Calculated properties

With PBE+D3(BJ), we obtain for ordered Cd₀.₅Zn₀.₅Cl₂ (C2/m, #12) (under biaxial strain of -1.2% in the (100) plane) a largest Cd–ligand distance in the first coordination shell of 2.625 Å and a lattice strain Δd/d0 of the (100) planes of 0.978 %. Calculations on Cu3 In1 (Pm3̄m, #221) with MACE-MPA-0 (machine-learned potential) (remark: without LO-TO splitting) yield a maximum zone-center phonon frequency (no LO-TO splitting) of 191 cm^-1. With MACE-MPA-0+D3(BJ) (machine-learned potential), we obtain for ordered In₀.₁₂₅Ga₀.₆₂₅Al₀.₂₅N (I4̄m2, #119) a volume per atom of 11.7 Å³ per atom. Calculations on B2 ScPt with DFT (r2SCAN) yield a bulk elastic modulus of 150 GPa. With DFT-PBE, we obtain for Al1 Mn2 O4 (Imma, #74) (under biaxial strain of +0.5% in the (001) plane) a largest Mn–ligand distance in the first coordination shell of 2.171 Å and a lattice strain Δd/d0 of the (001) planes of -0.441 %. With DFT-PBEsol, we obtain for SrAl2SnO6 (R32) a volume per atom of 10.3 Å³ per atom. With DFT-PBEsol, we obtain for Cu2 Lu1 Si2 (I4/mmm, #139) (keeping the CaCu₂Si₂ lattice) a ρλ product along [001] of 12.97 10⁻¹⁶ Ω m². Calculations on Fe6 Ge6 Zr1 (P6/mmm, #191) (ISPIN = 1) with DFT-PBE yield a volume per atom of 13.3 Å³ per atom. As measured, Fe6 Ge6 Zr1 (P6/mmm) has a volume of 13.59 Å³/atom (diffraction). With DFT (LDA), we obtain for Bi1 Cs3 (Fm3̄m, #225) (at 2 GPa) (remark: doubtful) a direction-averaged optical dielectric constant of 9.749 and a zero-frequency electronic refractive index (directional average) of 3.122. With PBE0, we obtain for Cl4 Zr1 (P2/c, #13) a calculated bandgap energy of 5.62 eV. Calculations on Si4 Ta1 Ti2 Zr1 (Pmm2, #25) (at 3 GPa) with PET-OMat-S (machine-learned potential) yield a volume per atom of 15.7 Å³ per atom. Calculations on Al1 In3 N6 Sc2 (Cm, #8) (under biaxial strain of -2.4% in the (001) plane) with DFT-PBE yield a directional harmonic mean hole mass ⟨1/mh*⟩⁻¹ of 0.539 m0, a strain energy of 14.72 meV atom⁻¹ and an avg. in-plane stress (+ = tension) of -8.383 GPa. Calculations on S2 Zr1 (P2₁/c, #14) with PBE+D3(BJ) yield a minimum nearest-neighbour distance for Zr of 2.503 Å. With HSE06@PBE, we obtain for a 2D sheet of Cl4 F2 Zr3 an electron affinity χ of 2.45 eV. With WC, we obtain for β-Ga2O3 (C2/m) a calculated bandgap energy of 1.99 eV. Experiment gives Ga2O3 (C2/m) a band gap of 4.9 eV (monoclinic). With DFT-PBEsol, we obtain for Ga2 In1 Sb3 (P3m1, #156) a Hill-averaged shear modulus GH of 23.75 GPa, a polycrystalline Young's modulus (Hill) of 61.07 GPa, a single-crystal elastic constant C11 of 81.03 GPa, a single-crystal elastic constant C12 of 30.89 GPa, a single-crystal elastic constant C13 of 29.17 GPa and a single-crystal elastic constant C33 of 86.91 GPa.